DFT results

Compound; Space group; System; lab value; Method; Remark; Result
alpha-tin(II) selenide; -; -; density = 6.179 g/cm³ (273 K), a = 11.502, b = 4.153, c = 4.443 Å (alpha-SnSe, GeS type, orthorhombic Pnma, Pnma setting, powder x-ray diffraction, on the paper's own axes); rev-vdW-DF2; -; "ρ_calc 6.027 g/cc; average nearest-neighbor distance 2.779 Å; lattice parameter a 11.66 Å; unit-cell edge length b 4.202 Å; c 4.447 Å; mean distance between the tin site and the 3 closest atoms 2.814 Å"
LaBiAl₂O₆; R3, #146; -; -; r²SCAN; -; CBM effective mass 0.39 m0
cubic tripotassium antimonide; -; at 4 GPa; "K3Sb (Fm-3m) at ambient pressure: a = 8.493 Å (powder); K3Sb (cubic, Fm-3m) at ambient pressure: density = 2.59 g/cm³ (X-ray density)"; LDA; -; "lattice parameter a 7.755 Å; ρ_calc 3.405 g/cc; average nearest-neighbor distance 3.358 Å; minimum distance from Sb to its nearest neighbors 3.358 Å; largest Sb–ligand distance in the first coordination shell 3.358 Å; change in cell volume -15.12 %"
CuZnS₂; Pmc2₁, #26; -; -; PET-OMAD-S (machine-learned potential); without LO-TO splitting; top zone-centre optical mode 330 cm⁻¹
AuNiBi₂; P-3m1, #164; on the lattice of PdNiBi2; -; WC; -; "near-Fermi-level density of states (DOS, window half-width ≈ 0.2 eV) 0.429 states/eV per atom; mean Fermi velocity ⟨vF⟩ 6.822 10⁵ m/s"
SnSi₇C₈; R3m, #160; -1.5% uniaxial strain along [0001], other dimensions held; -; GGA-PBE; doubtful: the gap is so narrow that the bands may be inverted; CBM effective mass 0.31 m0
RuPtO₄; Cmmm, #65; -; -; vdW-DF; -; cell volume per atom 11.4 A^3/atom
Na₂La₂V₃O₁₀; I4/mmm, #139; -; -; PBE+U; -; ΔHf -2.88 eV/atom
SnGeSi2O8; Pm; -1.5% biaxial strain in the (001) plane; -; GGA-PBEsol; -; "lattice parameter a 4.296 Å; unit-cell edge length b 2.824 Å; c 9.033 Å; ρ_calc 5.690 g/cc; average nearest-neighbor distance 1.831 Å; minimum distance from Si to its nearest neighbors 1.786 Å"
Li₄Ti₂SnSiO₁₀; P-4m2, #115; -; -; SevenNet-l3i5 (machine-learned potential); -; ΔHf -2.45 eV/atom
MoSeTe; -; ultrathin sheet; -; LAK; -; computed minimum direct band gap 1.291 eV
HgZnS₂; P3m1, #156; -; -; LDA; -; computed VBM–CBM gap 0.00 eV
KLaSiS₄; P2₁/m, #11; +2.4% biaxial strain in the (001) plane; unstrained KLaSiS4 (monoclinic): density = 3.127 g/cm³ (single crystal, from X-ray cell); r²SCAN; -; "lattice parameter a 6.770 Å; unit-cell edge length b 6.776 Å; c 8.593 Å; ρ_calc 2.948 g/cc; average nearest-neighbor distance 2.396 Å; minimum distance from Si to its nearest neighbors 2.105 Å"
MgHgS2; R3m; -; -; r²SCAN; -; cell volume per atom 24.3 A^3/atom
MgCdSe₂; Pmn2₁, #31; -; -; GGA-PBEsol; -; "ρ_calc 4.505 g/cc; average nearest-neighbor distance 2.586 Å"
SiGe; Pmna, #53; -3% biaxial strain in the (001) plane, other dimensions held; -; GGA-PBEsol; -; "elastic strain energy 24.93 meV per atom; mean in-plane stress σ∥ (positive = tensile) -6.604 GPa"